Simulation summary

| crystal | space group | system | measured | method | remark | result |
|---|---|---|---|---|---|---|
| HfNiGe2 | Pmn21 | (1 0 0) facet, 7.8 Å thick film | - | r²SCAN | - | mean density of states in a window of roughly ±0.2 eV centred on EF 0.490 states/eV per atom |
| W2MoSi6 | Fmmm | - | - | SevenNet-0 (machine-learned potential) | - | heat of formation -0.5 eV/atom |
| YCI | C2/m | Sc substituting for Y, 25% Sc | - | LDA | - | mean density of states in a window of roughly ±0.4 eV centred on EF 0.267 states/eV per atom |
| LuInO3 | R-3 | (10-11) facet, 9.2 Å thick film | - | RPBE | - | calculated minimum direct band gap 1.586 eV |
| Mg2Ti3O8 | P63mc | - | - | HSE06 | - | calculated maximum bandgap in the neighbourhood of the Fermi energy 4.324 eV; calculated energy separation between the highest filled and lowest empty states 4.324 eV |
| AsPV2O8 | Amm2 | - | - | revTPSS | - | calculated E_gap 0.5 eV |
| TiSi | Fm-3m | (1 1 0) facet, 9.0 Å thick film | - | GGA-PBEsol | - | workfunction 4.5 eV |
| Mg6S2Se3Te | P3m1 | Sb_S (site 1 of 2), 1-in-6 replacement | - | PBEsol+D3(BJ) | doubtful: the moment doesn't fit the electron count, so bands are partly filled on this k-mesh | M_tot per cell 0.697 Bohr magnetons; maximum site-projected spin moment 0.170 Bohr magnetons |
| Ni2B | I4/mcm | (1 0 0) facet, 4.9 Å thick film | - | GGA-PBEsol | - | mean density of states in a window of roughly ±0.2 eV centred on EF 0.609 states/eV per atom |
| ZnSiAs2 | R3m | Ag_Zn, 1-in-7 replacement | - | revPBE | doubtful: it includes the strain energy of another functional's geometry | ΔE_sub 1.4 eV |
| La7RuPdTe2 | Cm | Cl_Te (7-fold site), dopant: Cl, 16.7% | - | r²SCAN | - | mean density of states in a window of roughly ±0.4 eV centred on EF 0.953 states/eV per atom |
| ZrMoS4 | Pmma | - | - | PBE+D3(BJ) | - | a 11.82 Å; b 3.312 Å; c 5.860 Å |
| WMo2C3 | Cm | - | - | GGA-PBEsol | - | incompressibility 384 GPa |
| TiNiSi2 | Pmn21 | (100) surface, 5.7 Å film | - | GGA-PBE | - | workfunction 4.4 eV |
| IrCu | R-3m | B_i^{×}, 32 atoms/cell | - | GGA-PBEsol | - | mean density of states in a window of roughly ±0.4 eV centred on EF 0.873 states/eV per atom |
| ilmenite-type NaNbO3 | R-3 | - | NaNbO3 (Pbcm): band gap 3.78 eV (295 K, spectroscopic ellipsometry) | r2SCANh | - | calculated E_gap 5.3 eV |
| ordered Al0.75Ga0.25P | P-43m | - | - | MACE-MPA-0 (machine-learned potential) | - | highest Γ-point phonon frequency of the simulation cell 416.6 1/cm; energy of mixing ΔE_mix (reference states: GaP and AlP, both in space group F-43m) 3.274 meV/atom |
| ZnBi2O6 | Pmn21 | - | - | MACE-MPA-0 (machine-learned potential) | - | average volume per atom 14 A^3/atom |
| ScAl$_{2}$N$_{3}$ | P6$_{3}$mc, #186 | Hg-for-Sc substitution, substituted fraction x = 1/6 | - | MACE-MPA-0 (machine-learned potential) | - | ΔE_sub 6.1 eV |
| NbReSi4 | C2/m | (1 0 0) facet, 4.0 Å thick film | - | GGA-PBE | - | average nearest-neighbor distance 2.557 Å; vertical distance between the film's topmost and bottommost nuclei 2.526 Å; shortest interatomic distance d_min 2.525 Å |
| SrMgSeTe | R3m | (11-20) facet, 4.3 Å thick film | - | HSE06 | - | CBM depth below vacuum 2.4 eV |
| BaPbSO6 | F-43m | (110) surface, 5.9 Å film | - | GGA-PBEsol | doubtful: the cells may differ in a second way, such as a distortion that only some of them made, so their differences needn't come from the stated change | mean density of states in a window of roughly ±0.2 eV centred on EF 1.311 states/eV per atom |
| β-Co | - | - | Co (cubic close-packed (fcc), nanocrystalline, Fm-3m): ordered moment 1.8 μB (film, 21.6 nm, for Co, 300 K, SQUID magnetometry) | r2SCAN+rVV10 | - | mean density of states in a window of roughly ±0.4 eV centred on EF 0.719 states/eV per atom; spin polarization near the Fermi level -68.55 %; maximum site-projected spin moment 1.849 Bohr magnetons |
| Na2HgSn | F-43m | Au_Hg, 1-in-8 replacement | - | r²SCAN | - | mean density of states in a window of roughly ±0.4 eV centred on EF 0.128 states/eV per atom |